Simulation summary

DFT-PBEsol gives Li2CuSn (F-43m) a ΔHf of -0.3 eV per atom.

PBEsol+D3(BJ) predicts that rhombohedral sodium azide (at 2.5 GPa) has a calculated Eg (direct) of 4.327 eV.

DFT (LDA) gives titanium trialuminide (P4/mmm) an electronic DOS in a window of about ±0.2 eV centered on the Fermi energy of 0.731 states/eV per atom and an average band velocity magnitude at EF of 3.897 10⁵ m/s.

DFT-r2SCAN gives TiSiC2 (P3m1) (+1% uniaxial strain along [1-100]) a volume per atom of 12 Å^3/atom.

PET-OMat-S (machine-learned potential) gives InAl2P2As (I-4m2) a ΔHf of -0.4 eV per atom.

PW91 predicts that Na (Im-3m) (at 8 GPa) has an electronic DOS in a window of about ±0.2 eV centered on the Fermi energy of 0.359 states/eV per atom, an average band velocity magnitude at EF of 11.75 10⁵ m/s, an orientationally averaged unscreened plasma frequency of 7.336 eV and a ⟨ρλ⟩ (orientational average) of 10.45 10⁻¹⁶ Ω m². When Na (bcc, Im-3m) at ambient pressure is measured, the plasma energy is 5.71 eV (optical).

optB86b-vdW predicts that titanium (Fm-3m) (+0.8% biaxial strain in the (111) plane) has an electronic DOS in a window of about ±0.2 eV centered on the Fermi energy of 1.702 states/eV per atom, an average band velocity magnitude at EF of 3.466 10⁵ m/s, an orientationally averaged unscreened plasma frequency of 5.905 eV, an ωp (basal plane) of 5.930 eV, a Drude plasma frequency for light polarized along c of 5.854 eV and a ⟨ρλ⟩ (orientational average) of 5.363 10⁻¹⁶ Ω m². As measured, unstrained Ti (P63/mmc) has a plasma energy of 2.52 eV (Drude fit by eye to infrared optical constants).

DFT-PBEsol predicts that B3N2P (I-4m2) (on the lattice of B3N2As) has an avg. NN distance rNN of 1.706 Å and a ⟨d⟩ from the P site to its 4 NNs of 1.899 Å.

DFT-PBEsol predicts that SrCd2P2 (P-3m1) has a volume per atom of 23 Å^3/atom.

DFT-PBEsol predicts that NaAg2 (Fd-3m) has a lattice parameter along the a axis of 7.846 Å, a crystal density of 6.565 g cm⁻³ and an avg. NN distance rNN of 2.934 Å. In the lab, it shows a = 7.923 Å (quoted from Kienast).

PBE0 gives AlB3As4 (P-43m) a calculated band gap Eg of 2.3 eV.

SevenNet-l3i5 (machine-learned potential) predicts that HfNbCN (P3m1) has an elastic stiffness constant C44 of 125.3 GPa, a Poisson's ratio (Hill) of 0.303, a speed of sound (longitudinal, polycrystalline) of 6.710 km/s, an aggregate shear-wave velocity VS of 3.566 km/s and a ΘD (elastic) of 522.0 K.

PET-OMAD-S (machine-learned potential) gives NaMg2 (Cmcm) a volume per atom of 25 Å^3/atom.

SCAN gives Ru3Rh (Pm-3m) (remark: doubtful) a ΔE_mix vs. Fm-3m Rh and Fm-3m Ru of -5.544 meV per atom.

PBEsol+D3(BJ) predicts that zinc-blende InP (F-43m) (at 4 GPa) has a calculated band gap Eg of 1.1 eV. In the lab, InP (F-43m) shows a band gap of 1.3 eV (p-type).

PET-OMAD-S (machine-learned potential) gives Ir3RhAl4 (Im-3m) a ΔHf of -1.0 eV per atom.

DFT (LDA) gives TiGeSb (P4/nmm) an electronic DOS in a window of about ±0.2 eV centered on the Fermi energy of 0.429 states/eV per atom.

DFT (LDA) predicts that NaCl-type scandium antimonide has an electronic DOS in a window of about ±0.2 eV centered on the Fermi energy of 0.185 states/eV per atom, an average band velocity magnitude at EF of 6.789 10⁵ m/s, an orientationally averaged unscreened plasma frequency of 2.998 eV and a ⟨ρλ⟩ (orientational average) of 37.68 10⁻¹⁶ Ω m².

DFT-PBEsol predicts that BeSO4 (I-4) (-1.2% biaxial strain in the (001) plane) has an elastic stiffness constant C33 of 99.59 GPa, an elastic stiffness constant C44 of 36.17 GPa, an elastic strain energy of 0.712 meV per atom, a direction-averaged in-plane stress σip (positive for tension) of -0.558 GPa, a Poisson's ratio (Hill) of 0.125 and a speed of sound (longitudinal, polycrystalline) of 5.637 km/s.

r2SCAN+D4 gives B2PSb (R3m) a volume per atom of 15 Å^3/atom.

PBE+D3 gives zinc-blende gallium arsenide (remark: doubtful: the gap is so narrow that the bands may be inverted) a mh* (harmonic average over directions) of 0.044 mₑ. When it is measured, the hole mass is 0.45 m_e (valence band mass).

DFT-PBEsol predicts that Sc2AlN3 (I4/mmm) (+3% uniaxial strain along [001]) has an aggregate shear-wave velocity VS of 6.180 km/s and a ΘD (elastic) of 926.0 K.

DFT-PBEsol gives beta-silver iodide a G_Hill of 6.34 GPa, a Hill-averaged Young's modulus of 17.90 GPa, an elastic stiffness constant C11 of 42.73 GPa, an elastic stiffness constant C12 of 30.89 GPa and an elastic stiffness constant C13 of 28.04 GPa. In the lab, AgI (P63mc) shows a shear modulus of 4.39 GPa (wurtzite, 298 K, Hill average of measured single-crystal constants, ultrasonic pulse), a Young's modulus of 12 GPa (β), a C11 of 29.3 GPa (295 K), a C12 of 21.3 GPa (wurtzite, 298 K) and a C13 of 19.6 GPa (wurtzite, 298 K).

PET-OMat-S (machine-learned potential) gives TaGa3 (I4/mmm) an elastic stiffness constant C44 of 66.82 GPa, a Poisson's ratio (Hill) of 0.262, a speed of sound (longitudinal, polycrystalline) of 4.757 km/s, an aggregate shear-wave velocity VS of 2.701 km/s and a ΘD (elastic) of 354.6 K.